formula; space group; case; method; remark; computed bandgap [eV]; experiment
tetragonal TlInTe2; I4/mcm; -; LDA; doubtful: the gap is so narrow that the bands may be crossed or inverted; 0.0; band gap 0.86 eV (indirect)
Rb2K2ZnBi2; R-3m, #166; on the lattice of Cs2K2ZnBi2; PBE0; -; 1.5; -
Cs2Rh2NiS4; Fmmm, #69; -; HSE; -; 1.3; -
VCo4Ga3; I4/mmm, #139; -; PBEsol+DMFT; -; 0.0; -
MnFe5CoGe; P2/m, #10; +3% biaxial strain in the (100) plane, other dimensions held; r²SCAN; -; 0.0; -
GeH3Cl (chlorogermane); Cmc21, #36; at 1 GPa; DD-RSH-CAM; -; 7.8; -
CuCl (copper(I) chloride); F-43m, #216; on the lattice of CuBr; GGA-PBEsol; -; 0.3; unstrained CuCl (F-43m): band gap 3.4 eV
FeNi5; P4/mmm; +2% biaxial strain in the (001) plane; HSEsol; -; 0.0; -
ScInPbCl6; P312, #149; -; WC; -; 2.7; -
TlSeS; P21/c, #14; at 1.5 GPa; HLE17; -; 0.6; -
SrCo3B; Imma, #74; -; GAM; -; 0.0; -
BaYSe2F; P4/mmm, #123; -; LDA; -; 1.3; -
Sb4SeS; P-3m1, #164; -; rVV10; -; 0.0; -
Bi4Se3Te3; R3m, #160; +2.4% uniaxial strain along [11-20]; r2SCAN+D3(BJ); -; 0.4; -
Ba2TiTaO6; Fm-3m, #225; -; GGA-PBEsol; -; 0.0; -
NaBiS2; Cm; -; mBEEF; -; 1.5; NaBiS2 (alloy, Fm-3m): band gap 1.4 eV (nanostructure, optical absorption)